DFT results

- titanium molybdenum nitride TiMo<sub>3</sub>N<sub>4</sub> in P2/m, monoclinic, (001) biaxial strain, ε = -0.8%: optB88-vdW density of states within about 0.2 eV of the Fermi energy 0.422 states/eV per atom
- palladium tantalum niobium sulfide PdTaNbS<sub>6</sub>, two-dimensional crystal, biaxial strain ε<sub>∥</sub> = +1%: PBE density of states within about 0.2 eV of the Fermi energy 0.166 states/eV per atom
- tantalum tungsten carbide Ta<sub>3</sub>W<sub>2</sub>C<sub>5</sub> in C2/m, monoclinic: PBE density of states within about 0.2 eV of the Fermi energy 0.375 states/eV per atom
- half-Heusler NiMnSb, +2.4% [001] uniaxial strain: PBEsol density of states within about 0.2 eV of the Fermi energy 0.246 states/eV per atom, average Fermi velocity 8.001 10⁵ m/s, spin polarisation of the electronic states near the Fermi level 94.02 %, highest spin magnetic moment among all atomic sites 3.530 μB, E(ε) − E(0) 3.459 meV atom⁻¹, applied uniaxial stress (σ > 0 for tension) 2.890 GPa; vs lab value: unstrained NiMnSb (F-43m): ordered moment = 3.85 μB (for Mn, XMCD sum rules)